Computed values

Crystal	Space group	Method	Volume [Å³/atom]	experiment
SrCaNi2H6	P4/mmm	DFT (r2SCAN)	9.2	-
KNaNi2O4	P21/c	r2SCAN+U	10.7	-
LiBiSiS4	P4/nbm	r2SCAN+rVV10	22.2	-
Ba2AuP	I41/amd	r2SCAN+rVV10	36.0	-
GaCr2Te4	Fd-3m	DFT (r2SCAN)	27.5	-
MnTe	F-43m	DFT (r2SCAN)	31.4	MnTe (P63/mmc): volume 25.20 Å³/atom (diffraction)
GeSeS	Pmmn	r2SCAN+D4	24.1	-
BiTa7O19	P-6c2	hybrid DFT (HSE06)	12.4	volume 12.43 Å³/atom (diffraction)
ordered Mg0.5Hg0.5S	R-3m	HSEsol	23.7	-
La2AuGe3	P-6m2	DFT (r2SCAN)	24.1	-
Ca6CSb2O	Fm-3m	DFT (r2SCAN)	23.3	-
GeSiSe3	Imma	DFT (r2SCAN)	25.8	-
Ba3SnS	Pnma	HSEsol	40.5	-
HfTaPt4	Amm2	DFT (r2SCAN)	16.6	-
Ba3Sr3Ag4Te14	P63/m	r2SCAN+rVV10	33.5	-
KNaPtTe	Pmmn	DFT (r2SCAN)	28.3	-
Cd4SnGe2SiAs8	P1	r2SCAN+rVV10	25.3	-
Cs2(NO3)Cl	Pnma	r2SCAN+rVV10	23.5	-
RbFeO2	P212121	r2SCAN+U	16.9	RbFeO2 (Pbca): volume 16.86 Å³/atom (298 K, diffraction)
Cr5O12	Pbcn	r2SCAN+U	11.9	-
Y4Cr2NbSbO14	P2221	r2SCAN+U	12.1	-
Pr2MgNiO6	P21/c	DFT (PBEsol)	11.2	-
HgBeTe2	Pmc21	r2SCAN+rVV10	27.9	-
NaAg2	Fd-3m	revTPSS	20.3	volume 20.72 Å³/atom (diffraction)
La2OTe4	Amm2	vdW-DF3-opt2	28.5	-
La3AlO	Pm-3m	DFT (r2SCAN)	25.6	-
InSbS	Pbam	r2SCAN+rVV10	28.5	-
monazite-type NdAsO4	-	r2SCAN+rVV10	13.2	-
InSnBi	I41md	r2SCAN+rVV10	28.6	-
Zn2GaO2N	Cmc21	hybrid DFT (HSE06)	11.8	-
Be2Al3SiC2N3	R3m	r2SCAN+rVV10	9.5	-
Mn16Ge3SbTe8	Cmmm	DFT (r2SCAN)	25.3	-